DFT results

| Formula | Space group | System | Functional | Computed E_g [eV] | expt. |
|---|---|---|---|---|---|
| SrSnO3 (strontium stannate) | Imma, No. 74 | ε_[010] = +3.6%, uniaxial | HSE06 | 3.26 | unstrained SrSnO3 (Pnma): band gap 3.9 eV (powder, 295 K, UV-Vis-NIR reflectance) |